tetragonal Hg₂GeSe₄ (I-4); HSE06 hybrid DFT; calculated least direct gap 1.24 eV [expt.: band gap = 1.17 eV (powder, UV-vis diffuse reflectance)]
NaTaF6 (I4/m); r2SCAN0; calculated least direct gap 10.06 eV; density 3.72 g/cm³; energy above competing phases -72 meV/atom
tetragonal Ti₂Y₂O₅S₂ (I4/mmm); GGA-PBE; calculated least direct gap 0.81 eV [expt.: band gap = 1.9 eV (Ruddlesden-Popper type layered perovskite, tetragonal, powder, UV-vis diffuse reflectance spectroscopy)]
Rb5Au4S8Cl (Pmmm); r2SCAN meta-GGA; calculated least direct gap 1.14 eV